DFT results

Calculations on olivine LiMnPO4 with r2SCAN+U (remark: without LO-TO splitting) yield an ω_max(Γ) of 1130 cm^-1.

Calculations on Cu2SiSe3 (P31) with r2SCAN+D4 (remark: without LO-TO splitting) yield an ω_max(Γ) of 438 cm^-1.

Calculations on MgSiAsP (I212121) with r2SCANh (remark: without LO-TO splitting) yield an ω_max(Γ) of 473 cm^-1.

With r2SCANh, we obtain for SrSnGeO5 (C2/c) (remark: without LO-TO splitting) an ω_max(Γ) of 854 cm^-1.

With r2SCANh, we obtain for CuZn2GaTe4 (I-42m) (remark: without LO-TO splitting) an ω_max(Γ) of 204 cm^-1.

Calculations on Na2HgSnS4 (I-4) with HSEsol (remark: without LO-TO splitting) yield an ω_max(Γ) of 359 cm^-1.

With r2SCAN+rVV10, we obtain for Na2Ge(OH)6 (R-3) (remark: without LO-TO splitting) an ω_max(Γ) of 3652 cm^-1.

With r2SCAN+U, we obtain for Sr2V3O9 (Cc) (remark: without LO-TO splitting) an ω_max(Γ) of 974 cm^-1.

With r2SCAN+U, we obtain for Sr2Fe2O5 (Ima2) (remark: without LO-TO splitting) an ω_max(Γ) of 695 cm^-1. As measured, Sr2Fe2O5 (Ima2) has a highest zone-centre phonon of 660 cm⁻¹ (Raman).

With r2SCANh, we obtain for Cu2Al2SeS3 (C2) (remark: without LO-TO splitting) an ω_max(Γ) of 442 cm^-1.

Calculations on Sr2Ti3O8 (Cmm2) with r2SCANh (remark: without LO-TO splitting) yield an ω_max(Γ) of 793 cm^-1.

Calculations on Mg2Nb2O7 (C2/m) with DFT (r2SCAN) (remark: without LO-TO splitting) yield an ω_max(Γ) of 923 cm^-1.

With PBE0, we obtain for Na2Sc(CO3)(PO4) (P21/m) (remark: without LO-TO splitting) an ω_max(Γ) of 1686 cm^-1.

With r2SCAN+U, we obtain for TlFeMo2O8 (P-3) (remark: without LO-TO splitting) an ω_max(Γ) of 971 cm^-1.

Calculations on BaYInO4 (Pca21) with hybrid DFT (HSE06) (remark: without LO-TO splitting) yield an ω_max(Γ) of 641 cm^-1.

With r2SCAN+U, we obtain for melilite-type Ba2CuGe2O7 (remark: without LO-TO splitting) an ω_max(Γ) of 827 cm^-1. In experiments on it, the highest zone-centre phonon is 838 cm⁻¹ (single crystal, 300 K, polarized infrared reflectivity).